{"compound": "Co4N", "space_group": "Pm-3m", "method": "GGA-PBEsol", "cell volume per atom [Å3/atom]": 9.9}
{"compound": "Sr2PbSnO6", "space_group": "C2/m", "method": "MACE-MPA-0 (machine-learned potential)", "G_VRH [GPa]": 55.85, "E_VRH [GPa]": 146.1}
{"compound": "Mg4PbSeTe4", "space_group": "No. 160", "method": "MACE-MPA-0 (machine-learned potential)", "cell volume per atom [Å3/atom]": 35.3}
{"compound": "3R-MoSSe", "space_group": "R3m", "system": "-3% biaxial strain in the (0001) plane", "method": "GFN1-xTB (tight binding)", "remark": "doubtful: it relaxed to a cell whose proportions differ from the given one's by over 8%", "cell volume per atom [Å3/atom]": 17.7}
{"compound": "Cu2InAlO4", "space_group": "P-3m1", "method": "r2SCAN+D3(BJ)", "remark": "without LO-TO splitting", "ω_max(Γ) [cm⁻¹]": 771}
{"compound": "rhombohedral antimony", "method": "AM05", "remark": "doubtful", "electronic density of states near the Fermi level (within about 0.4 eV) [states/eV per atom]": 0.177}
{"compound": "Ga3In2N5", "space_group": "No. 5", "system": "under uniaxial strain of -1% in the [010] direction", "method": "GGA-PBEsol", "remark": "doubtful", "average Poisson strain [%]": 0.376}
{"compound": "B1 strontia", "method": "WC", "cell volume per atom [Å3/atom]": 16.9, "expt.": "volume 17.19 Å³/atom (298 K, diffraction)"}
{"compound": "FePS3 (iron phosphorus trisulfide)", "space_group": "No. 12", "system": "+1.2% equibiaxial strain in (001)", "method": "optB88-vdW", "remark": "not the ground state", "maximum atom-resolved spin moment [μ_B]": 3.287, "strain energy [meV atom⁻¹]": 2.580, "mean in-plane stress (negative in compression) [GPa]": 1.768, "expt.": "unstrained FePS3 (monoclinic layered, C2/m): ordered moment 4.52 μB (single crystal, for Fe, 2 K, single-crystal neutron diffraction)"}
{"compound": "C2GeIn4", "space_group": "No. 160", "system": "under 2 GPa pressure", "method": "rev-vdW-DF2", "electronic density of states near the Fermi level (within about 0.2 eV) [states/eV per atom]": 0.336}
{"compound": "MgO (magnesia)", "method": "r²SCAN", "calculated lowest direct bandgap [eV]": 5.729, "expt.": "band gap 7.7 eV (rock salt)"}
{"compound": "In2NP", "space_group": "No. 156", "method": "GGA-PBE", "ΔHf [eV atom⁻¹]": 0.10}
{"compound": "SbCl3 (butter of antimony)", "system": "two-dimensional (2D) nanosheet", "method": "PET-MAD-S 1.6 (machine-learned potential)", "remark": "without LO-TO splitting", "ω_max(Γ) [cm⁻¹]": 270}
{"compound": "InN4ScY2", "space_group": "No. 119", "method": "GW (G₀W₀@PBEsol)", "calculated E_gap [eV]": 1.67}
{"compound": "GeSi", "space_group": "No. 194", "system": "ε = +2.4% along [11-20], all other strain components zero", "method": "GGA-PBEsol", "strain energy [meV atom⁻¹]": 5.932, "stress along the uniaxial loading direction (positive for tension) [GPa]": 3.662}
{"compound": "BaO6Pb2Sr", "space_group": "No. 225", "method": "GGA-PBEsol", "bulk modulus [GPa]": 120}
{"compound": "GeSi3C6", "space_group": "Cm", "system": "+2.4% biaxial strain in the (010) plane, other dimensions held", "method": "r²SCAN", "remark": "doubtful", "strain energy [meV atom⁻¹]": 16.30}
{"compound": "ZnGeN2 (zinc germanium nitride)", "space_group": "No. 160", "system": "+0.8% equibiaxial strain in (0001)", "method": "LDA", "strain perpendicular to the (0001) plane [%]": -0.427}
{"compound": "ScSiGeNbO8", "space_group": "I-4m2", "method": "MACE-MPA-0 (machine-learned potential)", "cell volume per atom [Å3/atom]": 11.3}
{"compound": "AlGa2Sb3", "space_group": "No. 156", "system": "biaxially strained by +2% in the (10-10) plane, cell otherwise fixed", "method": "GGA-PBEsol", "frequency of the lowest Γ-point optical mode (negative values denote imaginary frequencies) [cm⁻¹]": 28.32}
{"compound": "CuNbO3", "space_group": "No. 167", "system": "under 6 GPa pressure", "method": "LDA", "calculated lowest direct bandgap [eV]": 0.516, "expt.": "CuNbO3 (C2/m) at ambient pressure: smallest direct gap 2.09 eV (powder, diffuse reflectance)"}
{"compound": "Si8C7Ge", "space_group": "Pm", "system": "+0.5% biaxial strain in the (001) plane", "method": "PET-OMAD-S (machine-learned potential)", "strain energy [meV atom⁻¹]": 0.862, "mean in-plane stress (negative in compression) [GPa]": 2.315}
{"compound": "In4HfGeSi2O14", "space_group": "Cm", "method": "r²SCAN", "ΔHf [eV atom⁻¹]": -2.42}
{"compound": "rock-salt HfN", "space_group": "Fm-3m", "system": "on the lattice of HfC", "method": "vdW-DF-cx", "electronic density of states near the Fermi level (within about 0.2 eV) [states/eV per atom]": 0.327, "average vF [10⁵ m/s]": 10.39}
{"compound": "cubic perovskite yttrium orthoaluminate", "method": "GGA-PBE", "electron band mass [m0]": 0.46}
{"compound": "Li4Ni3O8Sb", "space_group": "No. 166", "method": "PBE+U", "ΔHf [eV atom⁻¹]": -1.80}
{"compound": "Ta2NbN3", "space_group": "P-6", "method": "LAK", "remark": "doubtful: it includes the strain energy of another functional's geometry", "ΔHf [eV atom⁻¹]": -1.24}
{"compound": "WTe2", "system": "sheet, +0.8% uniaxial strain in its plane, at right angles to a shortest lattice vector", "method": "RPBE", "CBM depth below vacuum [eV]": 3.38}
{"compound": "CoPt2NiAl4", "space_group": "Pm", "method": "SevenNet-0 (machine-learned potential)", "G_VRH [GPa]": 28.90, "E_VRH [GPa]": 80.30}
{"compound": "Ag3Cu3N2", "space_group": "P-4m2", "system": "+1.5% uniaxial strain along [110]", "method": "LDA", "direction-averaged hole mass mh (harmonic mean) [m0]": 0.255}
{"compound": "LuCoSi", "space_group": "Pnma", "method": "GGA-PBE", "maximum atom-resolved spin moment [μ_B]": 0.000}
{"compound": "LuO7Si2Y", "space_group": "No. 5", "system": "-1.5% equibiaxial strain in (001)", "method": "MACE-MPA-0+D3(BJ) (machine-learned potential)", "strain energy [meV atom⁻¹]": 3.874, "mean in-plane stress (negative in compression) [GPa]": -3.248}